crystal & space group & system & functional & remark & result & experimental value \\
\hline
ZnAlBSe4 & I-4 & - & r2SCAN & - & theoretical minimum direct band gap 2.866 eV & - \\
AuAg2In & Pmmm, No. 47 & - & LDA & - & mean atomic volume 17.2 Å3/atom & - \\
GaIn4BAs6 & Cm, No. 8 & - & r²SCANh+SOC & - & mean atomic volume 24.5 Å3/atom & - \\
Sr2PtCuP2 & Amm2 & - & PBEsol & - & mean atomic volume 20.8 Å3/atom & - \\
arsenopyrite-type FeAsTe & - & ε_[010] = -1%, uniaxial & HSE06 & - & maximum first-shell bond length around tellurium 2.655 Å; average strain perpendicular to the loading direction 0.123 % & - \\
GeZr3C3Sn & Amm2, No. 38 & - & r2SCAN & - & mean atomic volume 19.0 Å3/atom & - \\
RbBrF2 & P6_3/mmc, No. 194 & (0001) plane strained biaxially by +2%, remaining dimensions unchanged & revTPSS & - & E_strain -0.736 meV per atom; mean biaxial stress (tension positive) 0.520 GPa & - \\
Cd3Hg2S4Te & Imm2 & - & r2SCAN & - & theoretical bandgap 0.27 eV & - \\
Zn3Al & C2/m, No. 12 & biaxial ε∥ = +1%, (010) plane & r²SCAN+D4 & doubtful: the k-mesh, or the interpolation on it, may be too coarse & E_strain 1.631 meV per atom; mean biaxial stress (tension positive) 1.505 GPa & - \\
Ga3Al2N3P2 & R3m & on the lattice of Ga3Al2N3As2 & HISS & - & theoretical bandgap 0.00 eV & - \\
eta-Ti3N2 & - & - & HSE12 & - & theoretical bandgap 0.00 eV & - \\
Ba2HfO4 & I4/mmm, No. 139 & - & r2SCAN & - & theoretical minimum direct band gap 4.037 eV & - \\
TaNb2V2N5 & P3m1 & - & SevenNet-l3i5 (machine-learned potential) & - & Hill-averaged shear modulus GH 68.28 GPa; Hill-averaged Young's modulus 189.3 GPa; elastic constant C11 433.0 GPa; elastic constant C12 242.9 GPa; elastic constant C13 104.3 GPa; elastic constant C33 736.8 GPa & - \\
NbAu & Pmma, No. 51 & - & HSE06 & without LO-TO splitting & ω_max(Γ) 199 1/cm & - \\
AlB2-type NbB2 & P6/mmm & - & PBEsol & - & density of states N(E) averaged over approximately EF ± 0.4 eV 0.339 states/eV per atom; Drude plasma energy ħω_p averaged over directions 8.497 eV; in-plane Drude plasma frequency 8.356 eV; Drude plasma energy ħω_p along the c axis 8.772 eV; direction-averaged ρλ 6.070 10⁻¹⁶ Ω m²; product of resistivity and electron mean free path in the ab plane 6.197 10⁻¹⁶ Ω m² & - \\
Ti3Al5 & P4/mmm, No. 123 & - & r2SCAN & - & E_f -0.33 eV atom⁻¹ & - \\
LiCuGa2Se4 & I-42m, No. 121 & ε_[100] = +1%, uniaxial & r2SCAN & - & E_strain 0.306 meV per atom; uniaxial stress σ (positive in tension) 0.443 GPa & - \\
Mg2RhAu4 & I4/mmm, No. 139 & - & vdW-DF2 & - & density of states N(E) averaged over approximately EF ± 0.2 eV 0.418 states/eV per atom & - \\
BaAuZn2Ga & I4mm & - & BLYP & doubtful: it includes the strain energy of another functional's geometry & E_f -0.47 eV atom⁻¹ & - \\
Ni2PbO4 & Fd-3m & - & PBEsol & - & net magnetization 0.29 μB/atom & - \\
chalcopyrite CdSiAs2 & I-42d & +2% biaxial strain in the (100) plane, other dimensions held & HISS & without LO-TO splitting & ω_max(Γ) 392 1/cm & - \\
Ca3Ga3Ge2SbO14 & P321 & on the lattice of Sr3Ga3Ge2SbO14 & SG4 & - & theoretical minimum direct band gap 3.017 eV & - \\
In2Bi2S5 & P-3m1, No. 164 & with the lattice vectors of In2Bi2Se5 & r²SCAN+D3(BJ) & - & average nearest-neighbor distance 2.798 Å; mean first-shell distance ⟨R⟩ for the S site 2.871 Å & - \\
HfPtSi & Pnma, No. 62 & - & r2SCAN & - & mean atomic volume 16.0 Å3/atom & volume 15.91 Å³/atom (diffraction) \\